First-principles data

Measurements on LaAl3 (P63/mmc) find a formation enthalpy of -176 kJ/mol (powder, direct calorimetry).
Task: estimate the PBE0 result for Ni3Sn-type LaAl3 (P63/mmc).
Answer: E_f -0.55 eV per atom

Task: estimate the rVV10 result for strontium hexaferrite (SrFe12O19).
Answer: E_f -1.56 eV per atom

In experiments on KNiF3 (Pm-3m), the ordered moment is 2.2 μB (perovskite, for Ni).
Task: estimate the AM05 result for cubic perovskite KNiF3.
Answer: spin contribution to the Ni magnetic moment 1.47 μ_B

Experimentally, LiPd2Ge (Fm-3m) has a Debye temperature of 244 K (from the heat capacity's T³ term, on a polycrystal).
Task: estimate the vdW-DF-cx result for Heusler LiPd2Ge.
Answer: vL 4.50 km s⁻¹, shear-wave speed 1.91 km s⁻¹ and θD 250 K